Calculations on wurtzite InAs with LDA (remark: doubtful) yield a C44 of 21.80 GPa, a polycrystalline Poisson's ratio ν (Hill average) of 0.317, an empirical Vickers hardness estimate of 3.840 GPa, a polycrystalline longitudinal sound velocity of 4.062 km s⁻¹, an aggregate shear-wave velocity V_S of 2.102 km s⁻¹ and a Debye temperature (elastic) of 232.5 K. In experiments on InAs (F-43m), the Poisson's ratio is 0.28 (polycrystal), the Knoop hardness is 390 kgf/mm², or 3.82 GPa, the longitudinal speed of sound is 4.2 km/s, the transverse speed of sound is 2.35 km/s and the Debye temperature is 250 K.

Calculations on ReSTe (R3m) (at 1.5 GPa) with PBE+D3(BJ) yield a ΔV/V of -2.408 %.

Calculations on S-phase MgCuAl2 (+1.5% shear strain between [100] and [010]) with PET-OMAD-S (machine-learned potential) yield a strain energy of 0.381 meV per atom and a shear stress of 0.517 GPa.

Calculations on the lutetium bismuth nitride LuBi2N3 (Immm) with PBE yield a density of 11.00 g cm⁻³, an average nearest-neighbor distance ⟨d_NN⟩ of 2.446 Å, a cell length a of 3.538 Å, a b of 5.030 Å, a c-axis length of 10.77 Å and an average distance from the Bi site to its 6 nearest neighbors of 2.569 Å.

Calculations on WAl5 (P6322) with WC yield a computed band gap of 0.0 eV.

Calculations on the copper indium silicide CuInSi (I4mm) with PET-OMat-S (machine-learned potential) (remark: doubtful: it includes the strain energy of another functional's geometry) yield a formation energy from the elements of 0.3 eV per atom.

Calculations on B6N5P (P-6m2) (at 2 GPa) with r2SCAN+D3(BJ) yield a cell length a of 2.640 Å, a c-axis length of 19.31 Å, a density of 2.362 g cm⁻³, an average nearest-neighbor distance ⟨d_NN⟩ of 1.524 Å, a d_min(B–first shell) of 1.524 Å and a d_max from B to its first coordination shell of 1.524 Å.

With PBEsol, we obtain for the cadmium copper oxide CdCu3O4 (Pm) (+1.2% biaxial strain in the (001) plane) a D(E_F) of 0.632 states/eV per atom, a strain energy of 1.384 meV per atom and a mean in-plane stress σ_∥ (positive = tensile) of 1.482 GPa.

With r²SCAN, we obtain for hexagonal ReB2 a density of states within about 0.2 eV of the Fermi energy of 0.198 states/eV per atom.

With HSE06@PBE, we obtain for the gallium aluminum nitride GaAlN2 (P3m1) (-1.6% biaxial strain in the (0001) plane) a computed minimum vertical band gap of 4.090 eV.

With PBE, we obtain for ScAl4BN6 (P3m1) a hole effective mass (harmonic mean over directions) of 0.923 m_e.

With PBEsol, we obtain for shandite-type Ni3Sn2S2 (R-3m) (+2% biaxial strain in the (11-20) plane) a V/N of 16 Å³ per atom. Experimentally, unstrained Ni3Sn2S2 (R-3m) has a volume of 16.19 Å³/atom (diffraction).

With PBE, we obtain for Nb2AsP (Imm2) (-0.75% uniaxial strain along [001]) a computed band gap of 0.0 eV.

With rev-vdW-DF2, we obtain for Cr2SeTe (P4mm) (+2.4% uniaxial strain along [100], other dimensions held) a density of states within about 0.2 eV of the Fermi energy of 0.794 states/eV per atom, an average v_F of 2.183 10⁵ m/s, a spin polarization near the Fermi level of 42.84 %, a maximum local spin moment of 0.536 Bohr magnetons, a strain energy of 3.880 meV per atom and an applied uniaxial stress (σ > 0 for tension) of 2.380 GPa.

With r²SCAN, we obtain for L12 Fe3Pd a net magnetization of 2.3 μB/atom.

Calculations on Cd5STe4 (I4/mmm) with r²SCAN (remark: doubtful: it includes the strain energy of another functional's geometry) yield a formation energy from the elements of -0.4 eV per atom.

With r²SCAN, we obtain for the lanthanum lutetium oxide LaLuO3 (Pnma) a computed minimum vertical band gap of 4.787 eV. Experiment gives it an optical gap of 5.6 eV (at an unstated temperature, on a single crystal).

With r²SCAN, we obtain for the zirconium niobium boride ZrNbB4 (P6/mmm) a V/N of 10 Å³ per atom.

Calculations on the indium gallium aluminum nitride InGa3Al2N6 (Cm) with RPBE yield a m_e* of 0.20 m_e.

With PBE, we obtain for Cd2ZnO3 (Immm) a formation energy from the elements of -1.1 eV per atom.

Calculations on Cd2HgF6 (P-3m1) (-3% biaxial strain in the (0001) plane) with r²SCAN yield a m_e* of 0.44 m_e.

With AM05, we obtain for Hg2Mn2N (Cmmm) (remark: doubtful: it includes the strain energy of another functional's geometry) a formation energy from the elements of 0.5 eV per atom.

With RPBE, we obtain for alpha-Ga4GeO8 (C2/m) a computed band gap of 2.4 eV.

With HSE06@PBE, we obtain for an atomically thin sheet of molybdenum selenide MoSe2 (+2.4% uniaxial strain in its plane, at right angles to a shortest lattice vector, other dimensions held) a computed band gap of 1.8 eV.

With PBE, we obtain for α-FeSO4 (spins alternating (010) planes) a maximum local spin moment of 3.309 Bohr magnetons and an energy difference E − E(FM start) of -16.56 meV per Fe atom. When FeSO4 (CrVO4 type, Cmcm) is measured, the ordered moment is 4.1 μB (for Fe).

Calculations on the zinc lead selenide ZnPbSe2 (P4mm) with SCAN yield a density of states within about 0.2 eV of the Fermi energy of 0.205 states/eV per atom and an average v_F of 5.317 10⁵ m/s.

Calculations on ZnGeN2 (P3m1) with PET-OMat-S (machine-learned potential) yield a total-energy difference E − E_Pna21 of 182.7 meV per atom.

Calculations on hexagonal close-packed Ni (-2.4% biaxial strain in the (11-20) plane) with ADP (force field) yield a softest optical mode frequency at q = 0 (negative if unstable) of 136.0 1/cm.

Calculations on CuIn2Sn2 (C2/c) (-4.5% uniaxial strain along [010]) with PBE yield a density of states within about 0.2 eV of the Fermi energy of 0.400 states/eV per atom.

Calculations on the aluminum selenide Al2Se3 (P-3m1) with PBE+D3(BJ) yield a V/N of 21 Å³ per atom. Measurements on Al2Se3 (Cc) find a volume of 24.63 Å³/atom (diffraction).

Calculations on InB3As4 (R3m) (at 3 GPa) with GFN1-xTB (tight binding) yield a V/N of 15 Å³ per atom.

Calculations on the hafnium tin selenide Hf3SnSe8 (P-3m1) with r2SCAN+D3(BJ)-ATM yield a computed band gap of 0.0 eV.